Calculated properties

SrPbCu4O6 [C2/m] by GAM → energy of formation -0.76 eV per atom
Ba₉Ge₄O [I4/m], +0.5% [001] uniaxial strain by DFT-HSE06 → mean transverse strain -0.189 %
HfZrIr2Co2Cd2 [P-4m2], on the lattice of HfZrIr2Co2In2 by DFT-r2SCAN → density of states within about 0.2 eV of the Fermi level 0.346 states/eV per atom, shear modulus (Hill average) 64.24 GPa, Young's modulus (Hill average) 170.1 GPa, elastic constant C11 261.6 GPa, elastic constant C12 85.41 GPa, elastic constant C13 135.4 GPa
CuHgF5 [C2/m] by PBEsol+DMFT → largest lasting moment of a d shell in the paramagnet 1.840 μB, largest instantaneous moment of a d shell 1.879 μB
2H-SiC [P63mc], started as wurtzite by WC → volume 10.5 Å³ per atom [experiment: volume = 10.34 Å³/atom (diffraction)]
CuMoFe2Pt4 [P4/mmm], +0.75% biaxial strain in the (001) plane by DFT-r2SCAN → volume 14.2 Å³ per atom
In₄Ga₃AlAs₈ [P-4m2], -3% [110] uniaxial strain by MACE-MPA-0 (machine-learned potential) → energy relative to the unstrained cell 2.611 meV/atom, uniaxial stress, positive in tension -1.013 GPa
TiZr₂N [Immm] by DFT-r2SCAN → density of states within about 0.2 eV of the Fermi level 0.643 states/eV per atom, mean Fermi velocity 3.164 10⁵ m/s
Co₄IrNiAl₆ [P4mm] by DFT-r2SCAN (remark: doubtful) → energy of formation -0.65 eV per atom
MgDy2S3 [P-3m1] by DFT-r2SCAN → net moment 1.48 μB per atom
Ta₄N₅ [I4/m], -1.5% [100] uniaxial strain by CHGNet 0.3.0 (machine-learned potential) → volume 11.3 Å³ per atom
KNaSrCaI₆ [R3], +1% [11-20] uniaxial strain by HSEsol → calculated smallest direct gap 4.884 eV
dolomite CaMgC₂O₆, -0.8% [11-20] uniaxial strain by DFT-PBEsol (remark: doubtful: two programs disagree under PBEsol) → mean electron mass 1.81 electron masses
Mn4RuGe [Cmmm] by DFT-HSE06 (remark: doubtful) → energy of formation 0.00 eV per atom
MnNbZn6 [P4/mmm] by DFT-PBEsol → bulk modulus 127 GPa
Y₄Zn₄AlPb [P4/m] by DFT-r2SCAN → volume 22.4 Å³ per atom
BiF₄ [P1] by rev-vdW-DF2 (remark: doubtful: it relaxed to a cell whose proportions differ from the given one's by over 8%) → mean electron mass 1.01 electron masses
Zr₂CrTi₂Mn [Cmcm] by DFT-PBEsol → density of states within about 0.4 eV of the Fermi level 1.101 states/eV per atom, shear modulus (Hill average) 35.24 GPa, Young's modulus (Hill average) 97.84 GPa, Poisson's ratio (Hill average) 0.388, longitudinal speed of sound in a polycrystal 5.398 km/s, transverse speed of sound in a polycrystal 2.309 km/s
Ga₂Al₄N₃As₃ [P3m1] by MACE-MPA-0 (machine-learned potential) → bulk modulus 91 GPa
Fr₂CuCl₅ [P4/mmm], under biaxial strain of +1.5% in the (001) plane, other dimensions fixed by DFT-HSE06 (remark: doubtful: the k-mesh, or the interpolation on it, may be too coarse) → net moment 0.19 μB per atom
Au₅In₂Sn₂ [P-3m1], at a pressure of 0.5 GPa by DFT-PBEsol → lattice constant a 4.317 Å, lattice constant c 11.82 Å, density 12.64 g/cm³, mean distance to the nearest neighbour 2.807 Å
gamma''-NbNi3 [I4/mmm], +1% uniaxial strain along [001] by DFT-r2SCAN → calculated band gap 0.00 eV
copper(II) chloride (CuCl₂) [P2₁/c] by r2SCAN+rVV10 → shear modulus (Hill average) 12.88 GPa, Young's modulus (Hill average) 32.88 GPa, largest spin moment on one atom 0.574 μB, Poisson's ratio (Hill average) 0.277 [experiment: CuCl2 (monoclinic layered, C2/m): ordered moment = 0.5 μB (for Cu, 2 K, neutron powder diffraction)]
Mn₃Se₄ [Fd-3m] by optB86b-vdW (remark: not the ground state; doubtful: the result may owe much to the strain of another method's geometry) → density of states within about 0.4 eV of the Fermi level 0.714 states/eV per atom, spin polarisation near the Fermi level 14.69 %, largest spin moment on one atom 4.116 μB